First-principles data

| compound | symmetry | system | method | remark | result | lab value |
|---|---|---|---|---|---|---|
| rhombohedral In3Ga2P3Sb2 | #160 | - | PBEsol | - | formation energy -0.10 eV/atom | - |
| tetragonal RhPt2Mg3 | #123 | - | PBEsol | without LO-TO splitting | highest zone-center phonon 338 cm-1 | - |
| monoclinic CsInI2 | #15 | - | BLYP | doubtful: it includes the strain energy of another functional's geometry | formation energy -1.16 eV/atom | - |
| orthorhombic KTlSeS | #46 | - | PET-MAD-S 1.6 (machine-learned potential) | - | volume 28.1 Å³/atom | - |
| cubic SrLaAgIn | #216 | - | HSE06 | - | elastic constant C44 27.65 GPa; Poisson's ratio (Hill average) 0.294; longitudinal speed of sound in a polycrystal 3.283 km/s; transverse speed of sound in a polycrystal 1.774 km/s; elastic Debye temperature 187.9 K | - |
| trigonal TaNbW2C2 | #156 | - | r2SCAN | - | density of states within about 0.2 eV of the Fermi level 0.329 states/eV per atom; Drude plasma energy (mean over directions) 5.727 eV; Drude plasma energy (in the basal plane) 5.513 eV; Drude plasma energy (along c) 6.131 eV; resistivity times mean free path, ρλ (mean over directions) 11.00 10⁻¹⁶ Ω m²; resistivity times mean free path, ρλ (in the basal plane) 11.62 10⁻¹⁶ Ω m² | - |
| monoclinic InGa2Al3As4Sb2 | #8 | - | HISS | - | volume 25.4 Å³/atom | - |
| cubic BaFeO3 | - | +1.2% biaxial strain parallel to (111) | LDA | - | magnetic moment 0.69 μB/atom | unstrained BaFeO3 (cubic perovskite, Pm-3m): saturation moment per atom = 0.7 μB (powder, in a saturating field, magnetisation) |
| r-BS | R-3m | - | rev-vdW-DF2 | - | volume 13.7 Å³/atom | - |
| hexagonal Pd3Cu2In | #187 | - | r2SCAN | - | density of states within about 0.2 eV of the Fermi level 0.919 states/eV per atom; Drude plasma energy (mean over directions) 5.116 eV; Drude plasma energy (in the basal plane) 5.589 eV; Drude plasma energy (along c) 4.006 eV; resistivity times mean free path, ρλ (mean over directions) 9.472 10⁻¹⁶ Ω m²; resistivity times mean free path, ρλ (in the basal plane) 7.527 10⁻¹⁶ Ω m² | - |
| PtGe2 | Fm-3m | - | r2SCAN | - | density of states within about 0.2 eV of the Fermi level 0.395 states/eV per atom; mean Fermi velocity 7.694 10⁵ m/s; Drude plasma energy (mean over directions) 6.243 eV; resistivity times mean free path, ρλ (mean over directions) 11.53 10⁻¹⁶ Ω m² | - |
| BaPb3F8 | Pm-3m | - | PBE0-1/3+SOC | - | calculated band gap 6.85 eV | - |
| monoclinic ordered GaP0.4As0.6 | #5 | - | SOGGA | - | electron effective mass 0.07 m_e | - |
| trigonal lithium indium ditelluride (LiInTe2) | #164 | at 4 GPa | MACE-MPA-0 (machine-learned potential) | - | lowest optical phonon at the zone centre (negative if imaginary) 87.17 cm⁻¹ | - |
| MnZnCo2Se4 | P-42m | - | revTPSS | doubtful: it includes the strain energy of another functional's geometry | energy of mixing from MnCo3Se4 and MnZn3Se4 in the P-43m structure 45.20 meV/atom | - |
| monoclinic K5AuBr4 | #12 | - | PBEsol | - | volume 35.4 Å³/atom | - |